Calculated properties

* CsScHgF6 (space group P312): r2SCAN (remark: doubtful) reciprocal of the direction-averaged inverse hole effective mass 6.333 m_0
* rock-salt InP (space group Fm-3m): LDA atomic volume 19.9 A^3/atom; vs measured: InP (F-43m): volume 25.41 Å³/atom (diffraction)
* gold niobium sulfide (AuNbS3) (space group #11): HSE12 computed bandgap energy 0.76 eV
* BaZrTiO5 (space group C2/c): HSE06 computed E_g^dir 5.202 eV, median of the optical transition energies 9.559 eV